First-principles data

Q: What does HSE06+D3 give for Cu3SbSe3 (Pnma)?
A: The calculated band gap is 1.36 eV.
In the lab, it shows a band gap of 0.95 eV (powder, 295 K, optical absorption edge).